We ran HSE06 on B8 Lu1 Sc3 (space group P6/mmm, No. 191) and found that its mean density of states in a window of roughly ±0.4 eV centred on EF is 0.223 states/eV per atom, its G_VRH is 205.8 GPa, its Young's modulus E in the Hill approximation is 457.1 GPa, its single-crystal elastic constant C11 is 512.0 GPa, its single-crystal elastic constant C12 is 50.22 GPa and its single-crystal elastic constant C13 is 59.97 GPa.

We ran LDA (VWN) on MoAl5 (space group P6322) and found that its mean density of states in a window of roughly ±0.4 eV centred on EF is 0.199 states/eV per atom.

When FeCoNi2 (space group P4/mmm) is calculated with PBEsol+SOC, the mean density of states in a window of roughly ±0.4 eV centred on EF is 0.854 states/eV per atom, the highest spin magnetic moment among all atomic sites is 2.693 μB and the maximum absolute site-resolved orbital moment m_orb is 0.073 μB.

We ran EV93 on Hg1 Mg2 O3 (space group Cmcm, No. 63) and found that its mean density of states in a window of roughly ±0.4 eV centred on EF is 0.053 states/eV per atom.

We ran r2SCAN on BaSrBeAs2 (space group Cm) and found that its mean density of states in a window of roughly ±0.4 eV centred on EF is 0.086 states/eV per atom, its ω_max(Γ) of the simulation cell is 526.4 cm-1 and its energy of mixing ΔE_mix (reference states: Sr2BeAs2 and Ba2BeAs2, both in space group Cmc21) is 10.59 meV atom⁻¹.

We ran rVV10 on Nb2 O1 S3 (space group Pm, No. 6) and found that its mean density of states in a window of roughly ±0.4 eV centred on EF is 0.515 states/eV per atom, its G_VRH is 26.10 GPa, its Young's modulus E in the Hill approximation is 66.95 GPa, its ω_max(Γ) of the simulation cell is 505.4 cm-1 and its Voigt-Reuss-Hill Poisson ratio ν_VRH is 0.282.

We ran r2SCAN on Zr3ScFe2Pd2 (space group I4mm) and found that its mean density of states in a window of roughly ±0.4 eV centred on EF is 0.735 states/eV per atom, its spin polarisation near the Fermi level is -4.24 %, its ω_max(Γ) of the simulation cell is 245.2 cm-1, its highest spin magnetic moment among all atomic sites is 1.907 μB and its energy of mixing ΔE_mix (reference states: Zr2FePd and Sc2FePd, both in space group P4/mmm) is -14.48 meV atom⁻¹.

We ran HSE06 on Ba2 Ca1 Mg1 (space group Imm2, No. 44) and found that its mean density of states in a window of roughly ±0.4 eV centred on EF is 0.779 states/eV per atom.

When As5 Ge1 Ta3 (space group C2, No. 5) is calculated with r2SCAN, the mean density of states in a window of roughly ±0.4 eV centred on EF is 0.466 states/eV per atom, the G_VRH is 50.24 GPa, the Young's modulus E in the Hill approximation is 135.7 GPa, the ω_max(Γ) of the simulation cell is 223.8 cm-1, the energy of mixing ΔE_mix (reference states: TaGe2 and TaAs2, both in space group P6222) is 10.52 meV atom⁻¹ and the Voigt-Reuss-Hill Poisson ratio ν_VRH is 0.351.

When N6 Nb3 Ti2 Zr1 (space group P4/mmm, No. 123) is calculated with PBEsol, the mean density of states in a window of roughly ±0.4 eV centred on EF is 0.450 states/eV per atom.

When Y3AgAu2Cu3In3 (space group Imm2) is calculated with r2SCAN, the mean density of states in a window of roughly ±0.4 eV centred on EF is 0.357 states/eV per atom, the ω_max(Γ) of the simulation cell is 175.3 cm-1 and the energy of mixing ΔE_mix (reference states: YAgCuIn and YAuCuIn, both in space group F-43m) is -0.707 meV atom⁻¹.

When Ag4 Hf1 Mg1 (space group Cmmm, No. 65) is calculated with r2SCAN+SOC, the mean density of states in a window of roughly ±0.4 eV centred on EF is 0.364 states/eV per atom.

When rhombohedral LaFeO3 (space group R-3c) is calculated with PBEsol+SOC, the mean density of states in a window of roughly ±0.4 eV centred on EF is 0.588 states/eV per atom, the highest spin magnetic moment among all atomic sites is 3.168 μB and the maximum absolute site-resolved orbital moment m_orb is 0.061 μB. In the lab, LaFeO3 (orthorhombic perovskite, Pnma) shows an ordered moment of 4.6 μB (for Fe).

When Al1 N2 Ti1 (space group P4/mmm, No. 123) is calculated with HSE06, the mean density of states in a window of roughly ±0.4 eV centred on EF is 0.188 states/eV per atom.

We ran AM05 on Mg4 Nb1 O2 S3 (space group Cm, No. 8) and found that its mean density of states in a window of roughly ±0.4 eV centred on EF is 0.428 states/eV per atom.

When Pt1 Rh1 (space group R-3m, No. 166) is calculated with BLYP, the mean density of states in a window of roughly ±0.4 eV centred on EF is 1.579 states/eV per atom.

We ran WC on ordered Mg2.5Cd0.5Pt2Au (space group I4/mmm, No. 139) (5 GPa) and found that its mean density of states in a window of roughly ±0.4 eV centred on EF is 0.247 states/eV per atom.

We ran optB88-vdW on ordered Hf0.2Ti0.8S0.8Se1.2 (space group P3m1, No. 156) (uniaxial [1-100] strain of -1.2%) and found that its mean density of states in a window of roughly ±0.4 eV centred on EF is 0.340 states/eV per atom.

When C4 Ta3 Ti2 V1 (space group C2, No. 5) is calculated with r2SCAN, the mean density of states in a window of roughly ±0.4 eV centred on EF is 0.437 states/eV per atom, the ω_max(Γ) of the simulation cell is 758.9 cm-1 and the energy of mixing ΔE_mix (reference states: TiTa2C2 and TiV2C2, both in space group Immm) is 15.91 meV atom⁻¹.

When Al3 Co2 Ni1 (space group P4/mmm, No. 123) is calculated with HSE06, the mean density of states in a window of roughly ±0.4 eV centred on EF is 0.251 states/eV per atom.

When Ag1 Au5 Pt2 (space group I4/mmm, No. 139) is calculated with PBEsol, the mean density of states in a window of roughly ±0.4 eV centred on EF is 0.445 states/eV per atom, the ω_max(Γ) of the simulation cell is 178.8 cm-1 and the energy of mixing ΔE_mix (reference states: PtAg3 and PtAu3, both in space group Pm-3m) is -17.83 meV atom⁻¹.

We ran PBEsol on C3 Ge1 Si1 Sn1 (space group Cm, No. 8) and found that its mean density of states in a window of roughly ±0.4 eV centred on EF is 0.056 states/eV per atom.

When ordered Ba2.5Ca0.5GaO (space group I4/mmm, No. 139) is calculated with PBEsol, the mean density of states in a window of roughly ±0.4 eV centred on EF is 0.701 states/eV per atom, the G_VRH is 20.46 GPa, the Young's modulus E in the Hill approximation is 52.08 GPa, the ω_max(Γ) of the simulation cell is 348.7 cm-1, the Voigt-Reuss-Hill Poisson ratio ν_VRH is 0.273 and the aggregate compressional wave velocity VP is 3.567 km/s.

We ran PBEsol on Al1 Cd1 O1 Sb1 (space group Cm, No. 8) and found that its mean density of states in a window of roughly ±0.4 eV centred on EF is 0.178 states/eV per atom and its ω_max(Γ) of the simulation cell is 693.3 cm-1.

We ran rMS-RPBEl on SrMg2InSn (space group Fmm2) and found that its mean density of states in a window of roughly ±0.4 eV centred on EF is 0.298 states/eV per atom.

When C1 Si1 Ti2 (space group P4/mmm, No. 123) is calculated with HSE06, the mean density of states in a window of roughly ±0.4 eV centred on EF is 0.123 states/eV per atom and the ω_max(Γ) of the simulation cell is 558.1 cm-1.

We ran r2SCAN on Nb2 Pd1 Pt5 (space group C222, No. 21) and found that its mean density of states in a window of roughly ±0.4 eV centred on EF is 0.504 states/eV per atom, its ω_max(Γ) of the simulation cell is 195.4 cm-1 and its energy of mixing ΔE_mix (reference states: NbPd3 and NbPt3, both in space group I4/mmm) is -10.23 meV atom⁻¹.

We ran HISS on Mo2Ru2CoIrSi6 (space group Fmm2) (+1.2% shear strain between [010] and [001]) and found that its mean density of states in a window of roughly ±0.4 eV centred on EF is 0.291 states/eV per atom, its E_strain is 0.341 meV atom⁻¹ and its shear stress is 0.618 GPa.

We ran r2SCAN+rVV10 on Fe2 In3 Mn1 (space group Cmmm, No. 65) and found that its mean density of states in a window of roughly ±0.4 eV centred on EF is 0.441 states/eV per atom and its highest spin magnetic moment among all atomic sites is 3.756 μB.

We ran LDA on Mo1 Si2 Zr1 (space group Pmc2_1, No. 26) and found that its mean density of states in a window of roughly ±0.4 eV centred on EF is 0.704 states/eV per atom.

We ran r2SCAN on Nb2 Ta1 (space group C2/m, No. 12) and found that its mean density of states in a window of roughly ±0.4 eV centred on EF is 1.340 states/eV per atom and its ω_max(Γ) of the simulation cell is 194.0 cm-1.

We ran r2SCAN on Sc3HfZr2Ir6 (space group C2/m) and found that its mean density of states in a window of roughly ±0.4 eV centred on EF is 0.519 states/eV per atom, its ω_max(Γ) of the simulation cell is 274.1 cm-1 and its energy of mixing ΔE_mix (reference states: ScHfIr2 and ScZrIr2, both in space group Cmmm) is 0.332 meV atom⁻¹.